Al3O6V (R3) by r2SCAN+U → volume 9 Å3/atom
Al5Nd3Ni2 (Immm) by DFT (r2SCAN) → volume 22 Å3/atom
HHfPd (P4/nmm) by DFT (r2SCAN) → volume 13 Å3/atom
CaNi12B6 (R-3m) by DFT (r2SCAN) → volume 10 Å3/atom; vs experimental value: volume 10.22 Å³/atom (diffraction)
Zn11Zr3 (Immm) by DFT (r2SCAN) → volume 16 Å3/atom
kesterite Ag2GeS4Zn by DFT (r2SCAN) → volume 21 Å3/atom
Ag2KTe2 (P21/m) by r2SCAN+rVV10 → volume 28 Å3/atom
Ag3Dy2RbTe5 (Cmcm) by r2SCAN+rVV10 → volume 30 Å3/atom; vs experimental value: volume 30.39 Å³/atom (293 K, diffraction)